crystal & symmetry & case & theory & remark & result & measured \\
\hline
SnSi2Ge3 & P3m1 & Al substituting for Sn, 1 in 4 & LDA & - & electronic DOS in a window of about ±0.4 eV centered on the Fermi energy 0.116 states/eV per atom & - \\
Sn2Ge2H & - & sheet, with Cl for the outermost H & LDA & - & mean nearest-neighbour distance 2.433 Å; thickness d from the bottommost to the topmost atom 15.79 Å; nearest-neighbour distance from a substitution site to the rest of the slab 2.313 Å & - \\
Al1 As1 In1 P1(11-20) & R3m & thickness t = 6.2 Å & HSE06 & - & calculated energy band gap 1.11 eV & - \\
Ni2InSb & Pmn21 & - & SevenNet-0 (machine-learned potential) & - & bulk elastic modulus 107 GPa & - \\
chalcopyrite MgSiAs2(110) & - & thickness t = 12.6 Å & HSE06@PBE & - & IP 5.66 eV & - \\
Cu3 In1 O2(100) & P2 & thickness t = 4.5 Å & MACE-MPA-0+D3(BJ) (machine-learned potential) & - & γ_surf 0.90 J/m2 & - \\
Co1 Ni3 Si8 & Pmmm & neutral Si vacancy (VSi) (next to 1 Co and 3 Ni), 24-atom cell, chemical potentials of the pure elements & MACE-MPA-0 (machine-learned potential) & - & energy of formation 1.06 eV & - \\
Ti2HfSnS8 & C222 & - & GGA-PBEsol & doubtful: it includes the strain energy of another functional's geometry & ΔEf -0.99 eV/atom & - \\
MgO & Fm-3m & (001) surface, 4.2 Å film & GGA-PBEsol & - & conduction band minimum below the vacuum level 1.91 eV & MgO (Fm-3m): electron affinity = 1 eV \\
S1 Se1 W1 & - & 2D sheet & GGA-PBE & doubtful & IP 5.07 eV & - \\
Ta1 W1(010) & Cmm2 & thickness t = 4.6 Å & GGA-PBEsol & - & mean nearest-neighbour distance 2.652 Å; vertical distance between the film's topmost and bottommost nuclei 2.294 Å; separation of the closest pair of atoms 2.546 Å & - \\
Ge2 Se1 Sn1 Te2(11-20) & P3m1 & thickness t = 8.4 Å & HSE06@PBE & - & conduction band minimum below the vacuum level 3.88 eV & - \\
Ge4 Si3 & Cm & Sn atom occupying a Ge lattice site (SnGe) (site 4 of 8), on 1 of 24 sublattice sites & rVV10 & doubtful: it includes the strain energy of another functional's geometry & energy of substitution 0.36 eV & - \\
Cd1 H4 Mg1 O4 & C2/m & - & r2SCAN+D4 & doubtful & directionally averaged hole effective mass (harmonic mean) 1.200 mₑ & - \\
O2 Si1 & - & (0001) thin film, ~9 Å thick, outermost O replaced by Se & WC & - & calculated energy band gap 2.36 eV & - \\
Cs1 Mo1 O8 Sc1 W1 & P3m1 & - & r²SCAN & - & bulk elastic modulus 30 GPa & - \\
Ba3 Hf2 O9 Ti1 & P-3m1 & neutral Ba vacancy (VBa) (site 1 of 2), supercell of 30 atoms & GGA-PBEsol & doubtful: the moment doesn't fit the electron count, so bands are partly filled on this k-mesh & net spin magnetic moment per cell 1.392 μB; maximum local spin moment 0.209 μB & - \\
Ge1 O6 Sn1 Zn2 & Ima2 & - & MACE-MPA-0 (machine-learned potential) & - & average volume per atom 16.5 A^3/atom & - \\
Ta2Co & I4/mcm & Fe substituting for Co, under -1% of biaxial strain in the (001) plane, 25% Fe & LAK & - & electronic DOS in a window of about ±0.4 eV centered on the Fermi energy 0.910 states/eV per atom & - \\
O5 Ti1 W1(100) & Pmn21 & thickness t = 7.6 Å & GGA-PBE & - & calculated minimum vertical band gap 2.260 eV & - \\
Hf1 I2 N2 Zr1 & R3m & - & r2SCAN+rVV10 & - & calculated minimum vertical band gap 2.284 eV & - \\
Hf1 O8 Sn2 Ti1 & P3m1 & - & MACE-MPA-0 (machine-learned potential) & doubtful: the cell and its end members may not have kept one structure & mixing enthalpy with respect to P3m1 HfTi3O8 and P3m1 HfSn3O8 -31.47 meV atom⁻¹ & - \\
Al1 As1 Ga1 In2 P3 & Cm & - & r2SCAN+D3(BJ) & doubtful: it includes the strain energy of another functional's geometry & mixing enthalpy with respect to Cm In2Ga2P3As and Cm In2Al2P3As 2.553 meV atom⁻¹ & - \\
Nb & Im-3m & - & GGA-PBE & - & electronic DOS in a window of about ±0.4 eV centered on the Fermi energy 1.377 states/eV per atom; directionally averaged bare plasma frequency 9.103 eV; directionally averaged resistivity–mean free path product 3.953 10⁻¹⁶ Ω m² & plasma energy = 7.21 eV (from infrared Drude fit, optical), product of resistivity and mean free path = 3.72 10⁻¹⁶ Ω m² (the material constant of Mayadas et al.) \\